With M06-SX, we obtain for BeCdO2 (space group Pmn21) a computed band gap of 3.0 eV.
Calculations on tetragonal MnInCu2Se4 (space group I-42m) with DFT (PBEsol) yield a heat of formation of -0.3 eV/atom.
With MACE-MPA-0 (machine-learned potential), we obtain for hexagonal Zn6ZrLu (space group P-6m2) (remark: doubtful: the cell is unstable against strain in DFT) a Voigt–Reuss–Hill shear modulus of 15.64 GPa, an E_Hill of 43.92 GPa, an elastic stiffness constant C11 of 87.05 GPa, an elastic stiffness constant C12 of 82.57 GPa, an elastic stiffness constant C13 of 50.26 GPa and an elastic stiffness constant C33 of 153.3 GPa.
Calculations on tetragonal BaSiN2 (space group I-42d) with PET-MAD-S 1.6 (machine-learned potential) yield a V/N of 14 A^3/atom. Experiment gives BaSiN2 (Cmce) a volume of 15.09 Å³/atom (150 K, diffraction).